Computed values

r²SCAN predicts that LaYO3 (lanthanum yttriate) (space group #74) ((100) in-plane biaxial strain of +2%, no out-of-plane cell relaxation) has a calculated min. direct gap of 4.051 eV.
r²SCAN predicts that ordered Hg0.6Zn0.4S (space group #160) ((11-20) in-plane biaxial strain of +2%, no out-of-plane cell relaxation) has a calculated min. direct gap of 0.239 eV.
GLLB-SC gives thortveitite-type zinc pyrovanadate a calculated min. direct gap of 4.131 eV.
Measurements on Ba2BiTaO6 (R-3) find a band gap of 3.2 eV (film, 40 nm, optical absorption). WC predicts that rhombohedral Ba2BiTaO6 (remark: doubtful: the cell's symmetry or starting geometry may have kept it from a lower structure) has a calculated min. direct gap of 2.475 eV.